How well do first-principles methods describe C16H22O8 (P-1)?

Volume
- calculated, HSE06+D3(BJ): 9.177 Å³/atom
- calculated, PET-OMat-S+D3(BJ) (machine-learned potential): 9.214 Å³/atom
- calculated, rVV10: 9.019 Å³/atom
- calculated, MACE-MPA-0+D3(BJ) (machine-learned potential): 9.739 Å³/atom
- calculated, r2SCAN+D3(BJ): 9.022 Å³/atom
- lab: 9.77 Å³/atom (293 K, diffraction)